DFT results

## ordered Ta$_{0.25}$Nb$_{0.75}$C (Pmmm)
MACE-MPA-0 (machine-learned potential) results
frequency of the lowest Γ-point optical mode (negative values denote imaginary frequencies): 104.7 cm-1

## Cu$_{3}$AuBr$_{4}$ (I4/mmm)
PW91 results
remark: doubtful
average DOS within approximately ±0.2 eV of the Fermi level: 0.207 states/eV per atom

## Li3Fe3PtO8 (R-3m)
r2SCAN results
remark: not the ground state
largest local magnetic moment (spin contribution): 4.113 μ_B

## marcasite-type RuTe$_{2}$, +1.2% uniaxial strain along [100]
HSE06@PBE results
calculated E$_{g}$^dir: 1.650 eV

## KTlI2 (P4/mmm)
HSE06@PBE results
calculated E$_{g}$^dir: 3.657 eV

## LuAlHfO$_{5}$ (Amm2), at 2 GPa
MACE-MPA-0 (machine-learned potential) results
cell volume per atom: 13.1 Å^3/atom

## α-quartz SiO$_{2}$ (P3$_{2}$21)
PET-OMat-S+D3(BJ) (machine-learned potential) results
cell volume per atom: 12.6 Å^3/atom
experiment: volume = 13.03 Å³/atom (diffraction)

## GeSi$_{5}$ (P31m)
PET-OMat-S (machine-learned potential) results
frequency of the lowest Γ-point optical mode (negative values denote imaginary frequencies): 96.88 cm-1

## Sn$_{3}$S$_{4}$Se$_{2}$ (P3m1), +3.6% biaxial strain in the (0001) plane
MACE-MPA-0+D3(BJ) (machine-learned potential) results
cell volume per atom: 24.6 Å^3/atom

## ZrWO$_{5}$ (I4mm)
r2SCAN results
calculated E$_{g}$^dir: 1.796 eV

## In3GaP4 (I-42m)
PBEsol results
cell volume per atom: 19.3 Å^3/atom

## Pb3S2Se (Immm), +0.75% uniaxial strain along [100]
PET-MAD-S 1.6 (machine-learned potential) results
ΔE vs. the undeformed cell: 0.242 meV atom⁻¹
uniaxial stress (tension positive): 0.374 GPa

## PtNi$_{3}$Ge$_{4}$ (Cmmm), at 6 GPa
PBEsol results
d$_{max}$ from Pt to its first coordination shell: 3.040 angstrom
volumetric change: -3.493 %

## fluorite-type MgF$_{2}$
PET-MAD-S 1.6 (machine-learned potential) results
cell volume per atom: 9.9 Å^3/atom
experiment: MgF2 (P42/mnm): volume = 10.88 Å³/atom (diffraction)

## cubic AgTaO$_{3}$
LDA results
harmonic mean of the directional hole effective masses: 1.619 m_e

## cubic SrTiO3 (Pm-3m), +1.6% uniaxial strain along [110]
PBE results
cell volume per atom: 12.4 Å^3/atom
experiment: unstrained SrTiO3 (Pm-3m): volume = 11.91 Å³/atom (diffraction)

## MgGeO$_{3}$ (P4mm)
PBE+D3(BJ) results
frequency of the lowest Γ-point optical mode (negative values denote imaginary frequencies): -62.44 cm-1
average ε$_{∞}$: 3.724
orientationally averaged refractive index in the long-wavelength limit: 1.930
double refraction (n$_{e}$ − n$_{o}$): -0.061
experiment: MgGeO3 (phase not stated): refractive index = 1.759 (at 589 nm, greatest principal value)

## ordered MnTe$_{0.75}$Se$_{0.25}$ (R$\bar{3}$m), +1.5% uniaxial strain along [0001]
PBE results
largest local magnetic moment (spin contribution): 4.109 μ_B

## ordered Mg$_{0.5}$Zn$_{0.5}$GeO$_{3}$ (R3)
PBE results
remark: doubtful
harmonic mean of the directional hole effective masses: 2.253 m_e

## ordered Ge$_{0.75}$Si$_{0.25}$O$_{2}$ (P2), +1% biaxial strain in the (001) plane
PBE results
remark: doubtful
harmonic mean of the directional hole effective masses: 0.927 m_e

## TaNbCN (R-3m), R-3m order with 38% unlike pairs
LDA results
remark: doubtful: it includes the strain energy of another functional's geometry
E$_{rel}$ (reference: R$\bar{3}$m ordering, 25% unlike pairs): -2.921 meV atom⁻¹

## ZrSi$_{3}$O$_{8}$ (P3m1)
MACE-MPA-0 (machine-learned potential) results
formation enthalpy: -2.96 eV atom⁻¹

## MnZn$_{2}$S$_{3}$ (I$\bar{4}$m2)
MACE-MPA-0 (machine-learned potential) results
formation enthalpy: -0.74 eV atom⁻¹

## TiVSi$_{2}$ (Cmmm), at 12 GPa
PBE results
cell volume per atom: 12.9 Å^3/atom

## CoNi$_{2}$Al (R3m)
EAM (force field) results
remark: doubtful: it relaxed to a cell whose proportions differ from the given one's by over 8%; without LO-TO splitting
highest phonon wavenumber at q = 0 (without LO–TO splitting): 314 cm-1

## ordered PtGe$_{0.5}$Si$_{0.5}$ (Pmc2$_{1}$), +2.25% shear strain between [001] and [100]
RPBE results
calculated E$_{g}$: 0.00 eV

## Ba$_{2}$CaWO$_{6}$ (I4/m)
PBE results
cell volume per atom: 15.2 Å^3/atom
experiment: volume = 14.76 Å³/atom (diffraction)

## Janus SnSSe (P3m1), -1.5% biaxial strain in the (0001) plane
LDA results
remark: without LO-TO splitting
highest phonon wavenumber at q = 0 (without LO–TO splitting): 320 cm-1

## O3-type NaCrS$_{2}$, -3% biaxial strain in the (0001) plane, other dimensions held
MACE-MPA-0 (machine-learned potential) results
frequency of the lowest Γ-point optical mode (negative values denote imaginary frequencies): 153.8 cm-1

## In2NP (P3m1)
PBEsol results
cell volume per atom: 20.1 Å^3/atom

## ordered WSe$_{0.5}$Te$_{1.5}$ (P3m1), at 3 GPa
PBE+D3(BJ) results
remark: without LO-TO splitting
highest phonon wavenumber at q = 0 (without LO–TO splitting): 280 cm-1

## InVTe3 (P3m1), +2% biaxial strain in the (0001) plane
PBE+D3(BJ) results
ε$_{zz}$ (z normal to the (0001) plane): -1.341 %